C15b ZrNi5
functional: revTPSS
net magnetic moment: 0.10 μB per atom

ferruccite (NaBF4)
functional: optB88-vdW
theoretical least direct gap: 8.39 eV

hcp Hf (P63/mmc)
functional: r2SCAN+rVV10
lattice constant a: 3.186 Å
lattice constant c: 5.028 Å
observed: a = 3.198, c = 5.061 Å (α, A3)

BiPS4 (Ibca)
functional: vdW-DF-cx
formation energy: -0.34 eV per atom

ZrW2O8 (P2_13)
functional: PBEsol
lattice constant a: 9.200 Å
observed: a = 9.155 Å (diffraction)

KSbSe2 (P-1)
functional: RPBE
theoretical least direct gap: 1.48 eV

α-Na2B4O7
functional: vdW-DF3-opt2
formation energy: -2.48 eV per atom
observed: formation enthalpy -777.7 kcal/mol (298 K, crystalline)

RuO2 (P42/mnm)
functional: HSE06
theoretical least direct gap: 0.65 eV

chalcanthite (CuSO4·5H2O)
functional: PBE0
theoretical least direct gap: 5.19 eV

Th7Rh3 (P6_3mc)
functional: OFR2
net magnetic moment: 0.00 μB per atom

C40 VSi2 (P6422)
functional: r2SCAN-L
lattice constant a: 4.542 Å
lattice constant c: 6.333 Å
observed: a = 4.571, c = 6.372 Å

Ca4GdO(BO3)3 (Cm)
functional: PBE0
spin moment of Gd: 6.85 μB